Simulation summary

In the lab, TbH2 (Fm-3m) shows a = 5.246 Å (cubic) and a density of 7.4 g/cm³ (fluorite). Within GGA-PBEsol, TbH2 (terbium hydride) [Fm-3m, no. 225] (remark: not the ground state) is found to have an a of 5.180 angstrom, a theoretical density of 7.692 g/cm^3, a mean nearest-neighbour distance of 2.243 angstrom, a smallest first-neighbour distance of terbium of 2.243 angstrom and a longest Tb–X distance (X = first-shell neighbor) of 2.243 angstrom.
Li6Cr2O7 (lithium chromium oxide) [P2_1/c, no. 14] was studied in PBE+U, where its a equals 5.037 angstrom, its lattice parameter b equals 5.781 angstrom, its lattice parameter c equals 9.777 angstrom and its angle β between the conventional lattice vectors a and c equals 110.5 deg.
Within r²SCAN, a free-standing 2D crystal of TaTeSe (+2.4% uniaxial strain in its plane, at right angles to a shortest lattice vector) is found to have an a of 3.559 angstrom, a lattice parameter b of 6.342 angstrom, a mean nearest-neighbour distance of 2.667 angstrom, a separation of the outermost nuclei along the surface normal of 3.789 angstrom, a smallest first-neighbour distance of tantalum of 2.596 angstrom and a longest Ta–X distance (X = first-shell neighbor) of 2.834 angstrom.
Ga2PAs [Cm] (-1% biaxial strain in the (100) plane) was studied in r²SCAN, where its a equals 13.06 angstrom, its lattice parameter b equals 3.890 angstrom, its lattice parameter c equals 11.00 angstrom, its theoretical density equals 4.822 g/cm^3, its mean nearest-neighbour distance equals 2.372 angstrom and its smallest first-neighbour distance of phosphorus equals 2.350 angstrom.
ordered TiS1.5Te0.5 [P3m1, no. 156] (-2% biaxial strain in the (0001) plane) was studied in PBE+D3(BJ), where its a equals 3.296 angstrom, its lattice parameter c equals 12.33 angstrom, its theoretical density equals 4.574 g/cm^3, its mean nearest-neighbour distance equals 2.468 angstrom, its smallest first-neighbour distance of sulfur equals 2.360 angstrom and its longest S–X distance (X = first-shell neighbor) equals 2.434 angstrom.
Within GGA-PBEsol, ordered Cd0.5Zn0.5Se [P3m1, no. 156] is found to have an a of 4.126 angstrom, a lattice parameter c of 6.837 angstrom, a theoretical density of 5.531 g/cm^3, a mean nearest-neighbour distance of 2.492 angstrom, a smallest first-neighbour distance of selenium of 2.439 angstrom and a longest Se–X distance (X = first-shell neighbor) of 2.625 angstrom.
Within GGA-PBEsol, NbTi3O8 [C2/m] (-1.2% biaxial strain in the (001) plane) is found to have an a of 9.202 angstrom, a lattice parameter b of 5.854 angstrom, a lattice parameter c of 4.728 angstrom, a theoretical density of 4.753 g/cm^3, a mean nearest-neighbour distance of 1.957 angstrom and a smallest first-neighbour distance of niobium of 1.983 angstrom.
Experimentally, HfO2 (phase not stated) at ambient pressure has a density of 10.2 g/cm³. tetragonal HfO2 (at 12 GPa) was studied in LDA, where its a equals 3.481 angstrom, its lattice parameter c equals 4.968 angstrom, its theoretical density equals 11.61 g/cm^3, its mean nearest-neighbour distance equals 2.048 angstrom, its smallest first-neighbour distance of oxygen equals 2.048 angstrom and its longest O–X distance (X = first-shell neighbor) equals 2.484 angstrom.
GeBiSbTe4 [I-4m2, no. 119] was studied in LDA, where its a equals 6.043 angstrom, its lattice parameter c equals 11.84 angstrom, its theoretical density equals 7.021 g/cm^3 and its mean nearest-neighbour distance equals 2.970 angstrom.
LaLuTa2O8 (lanthanum lutetium tantalum oxide) [C2, no. 5] (-1% biaxial strain in the (001) plane) was studied in GGA-PBE, where its a equals 7.032 angstrom, its lattice parameter b equals 11.10 angstrom, its lattice parameter c equals 5.121 angstrom, its theoretical density equals 8.641 g/cm^3, its mean nearest-neighbour distance equals 1.984 angstrom and its smallest first-neighbour distance of oxygen equals 1.871 angstrom.
Within GGA-PBEsol, intermetallic TiRuPb [P-62m, no. 189] (at 2 GPa) is found to have an a of 6.884 angstrom, a lattice parameter c of 3.925 angstrom, a theoretical density of 11.01 g/cm^3, a mean nearest-neighbour distance of 2.689 angstrom and a Pb-site bond length averaged over the 9 nearest neighbours of 2.752 angstrom.
When K4CdP2 (R-3m) is measured, a = 5.681 Å (single crystal, single-crystal X-ray diffraction). Within GGA-PBEsol, K4CdP2 (potassium cadmium phosphide) [R-3m, no. 166] is found to have an a of 5.627 angstrom, a lattice parameter c of 26.85 angstrom, a theoretical density of 2.238 g/cm^3 and a mean nearest-neighbour distance of 2.890 angstrom.
Experiment gives LaTiO3 (Pnma) a = 5.616 Å (293 K, neutron powder diffraction, on the paper's own axes). Within GGA-PBEsol, orthorhombic LaTiO3 [Pnma, no. 62] is found to have an a of 5.581 angstrom, a lattice parameter b of 7.834 angstrom, a lattice parameter c of 5.509 angstrom, a theoretical density of 6.475 g/cm^3, a mean nearest-neighbour distance of 2.087 angstrom and a smallest first-neighbour distance of oxygen of 1.990 angstrom.
Ti2MoN3 (titanium molybdenum nitride) [P-3m1, no. 164] (at 1.5 GPa) was studied in GGA-PBEsol, where its a equals 2.951 angstrom, its lattice parameter c equals 7.483 angstrom, its theoretical density equals 6.878 g/cm^3, its mean nearest-neighbour distance equals 2.099 angstrom, its smallest first-neighbour distance of molybdenum equals 2.157 angstrom and its longest Mo–X distance (X = first-shell neighbor) equals 2.157 angstrom.
As measured, GeO2 (tetragonal, P42/mnm) has a density of 6.3 g/cm³. GeO2 [C2/c, no. 15] was studied in GGA-PBEsol, where its a equals 9.183 angstrom, its lattice parameter b equals 4.965 angstrom, its lattice parameter c equals 9.050 angstrom, its theoretical density equals 3.688 g/cm^3, its mean nearest-neighbour distance equals 1.737 angstrom and its angle β between the conventional lattice vectors a and c equals 114.0 deg.
Within GGA-PBE, ordered Ta0.25Nb0.75N [R-3m, no. 166] (at 8 GPa) is found to have an a of 3.105 angstrom, a lattice parameter c of 30.29 angstrom, a theoretical density of 10.16 g/cm^3, a mean nearest-neighbour distance of 2.184 angstrom, a smallest first-neighbour distance of nitrogen of 2.174 angstrom and a longest N–X distance (X = first-shell neighbor) of 2.215 angstrom.